- Ba2ZrTiO6 (Fm-3m), -2% biaxial strain parallel to (001): HSE03 computed electronic band gap 3.68 eV [measured: unstrained Ba2ZrTiO6 (alloy, Pm-3m): band gap = 3.3 eV (diffuse reflectance)]
- CsPt2Se3 (R-3m), on the lattice of CsPt2S3: BLYP (remark: doubtful) hole effective mass (harmonic mean over directions) 1.359 mₑ